Computed values

According to optB88-vdW+SOC, YFe2Ga2C (P4/mmm) has a calculated bandgap of 0.0 eV. According to HSE06 hybrid DFT, Al4As4InN (R3m) has a calculated bandgap of 0.0 eV. At the HSE06 hybrid DFT level, Hf2PdPt (P4/mmm) shows a calculated bandgap of 0.0 eV. According to GAM, CGaTaTi (P-3m1) (under biaxial strain of +1.5% in the (0001) plane) has a calculated bandgap of 0.0 eV. At the OFR2 level, HgI4InSnTl (Cm) shows a calculated bandgap of 1.3 eV. According to HSE06 hybrid DFT, KLaLi2P2 (P-3m1) has a calculated bandgap of 1.6 eV. According to HSE06 hybrid DFT, C2HfNbTa (Imm2) (ε_biax = +2% in the (001) plane, all other strains zero) has a calculated bandgap of 0.0 eV. At the HSE06+D3(BJ) level, Hf2ZrSe2Te4 (P3m1) (-1.6% uniaxial strain along [11-20]) shows a calculated bandgap of 0.0 eV. According to HISS, STe (P6_3/mmc) has a calculated bandgap of 0.0 eV. At the GW (G0W0@PBE) level, HgMg3S4 (P-43m) (under 4 GPa) shows a calculated bandgap of 3.4 eV. At the HSE06 hybrid DFT level, AsKSn (R3m) shows a calculated bandgap of 1.1 eV. In experiments on AsKSn (P63mc), the optical gap is 0.65 eV (from a Tauc plot for an indirect gap, at an unstated temperature, by diffuse reflectance). According to r²SCAN+D3(BJ)-ATM, CsFH2Mg (P4/mmm) has a calculated bandgap of 2.9 eV. According to HSE06 hybrid DFT, Hg2Mg3O5 (I4/mmm) has a calculated bandgap of 0.0 eV. According to r2SCAN meta-GGA, fergusonite yttrium tantalate (C2/c) (+3% strain along the [100] axis, no transverse cell relaxation) has a calculated bandgap of 4.7 eV. Experiment gives unstrained YTaO4 (C2/c) a band gap of 5.0 eV (transmittance). At the M05-2X level, AlVO4 (C2/m) shows a calculated bandgap of 7.3 eV. According to TPSSh, zirconium silicate (ZrSiO4) (I4_1/amd) (ε_biax = +2% in the (110) plane, all other strains zero) has a calculated bandgap of 5.6 eV. In experiments on unstrained ZrSiO4 (I41/amd), the band gap is 7.1 eV (estimate from synchrotron-excited luminescence spectra). At the rVV10 level, RuGe (Pnma) shows a calculated bandgap of 0.0 eV. In experiments on RuGe (B20 cubic, P213), the band gap is 0.15 eV (ceramic, electrical resistivity). At the HISS+SOC level, LaYO3 (P63/mmc) shows a calculated bandgap of 5.6 eV. According to DD-PBE0, Pt2S4Se2Sn (P3m1) has a calculated bandgap of 0.9 eV. According to DD-RSH-CAM, I2OS (P2_1/m) has a calculated bandgap of 2.4 eV. According to HSE06 hybrid DFT, Cd6SeTe5 (Cm) (ε_biax = +2.25% in the (010) plane, all other strains zero) has a calculated bandgap of 1.2 eV. According to optB88-vdW, AgAuInPd (P4_2/mmc) has a calculated bandgap of 0.0 eV. According to r²SCAN+rVV10, Pd5InSb (P4/mmm) has a calculated bandgap of 0.0 eV. According to AM05, calcium cyanamide (CaCN2) (R-3m) has a calculated bandgap of 3.8 eV. According to DFT (PBEsol), AsB2In2P3 (P-4m2) has a calculated bandgap of 0.0 eV. According to r2SCAN meta-GGA, In4AlN2As3 (R3m) (on the lattice of Ga4AlN2As3) has a calculated bandgap of 0.0 eV. According to vdW-DF-cx, In2O6TiZn (R3) (uniaxial strain ∥ [0001]: -3%) has a calculated bandgap of 2.2 eV. At the HISS level, MoRhZr2 (P4/mmm) (at the lattice parameters of Zr2MoAg) shows a calculated bandgap of 0.0 eV. According to TASK, Bi2GaIn (Pmm2) has a calculated bandgap of 0.0 eV. According to PBE0-1/3, As4CdMgSi2 (I-4) (uniaxial strain ∥ [110]: +2.4%) has a calculated bandgap of 2.8 eV. At the HSE06+D3(BJ) level, Mo3SSe4Te (Cm) (under biaxial strain of -2.4% in the (100) plane) shows a calculated bandgap of 1.3 eV. According to WC, InVO4 (Pnc2) has a calculated bandgap of 2.1 eV.